LDA predicts that an ultrathin sheet of antimony tritelluride (+0.8% uniaxial strain along a shortest lattice vector) has a computed smallest direct gap of 0.838 eV.
PET-OMAD-S+D3(BJ) (machine-learned potential) gives Sn2S3Se [P2/m] a formation energy of -0.53 eV/atom.
GFN1-xTB (tight binding) predicts that Sn2Si3Ge5 [R3m] (-4.5% uniaxial strain along [1-100]) has a volume of 24.7 Å³/atom.
MACE-MPA-0 (machine-learned potential) gives SrFe2ZrO6 [P4/mmm] a lowest optical phonon at the zone centre (negative if imaginary) of -217.9 cm⁻¹.
LDA predicts that zirconium silicon sulfide [P4/nmm] has a volume of 16.2 Å³/atom. Experimentally, it has a volume of 16.86 Å³/atom (diffraction).
MACE-MPA-0 (machine-learned potential) predicts that Sn6Ge3Si [R3m] (+1.6% biaxial strain in the (0001) plane) has an energy relative to the unstrained cell of 3.520 meV/atom and a mean in-plane stress, positive in tension of 1.141 GPa.
r2SCAN gives CoPdSi2 [P21] (-1.2% uniaxial strain along [100]) a density of states within about 0.2 eV of the Fermi level of 0.400 states/eV per atom, an energy relative to the unstrained cell of 0.777 meV/atom and a uniaxial stress, positive in tension of -1.730 GPa.
PBEsol predicts that CsCl-type cesium bromide (-1.2% biaxial strain in the (110) plane) has an energy relative to the unstrained cell of 1.220 meV/atom and a mean in-plane stress, positive in tension of -0.410 GPa.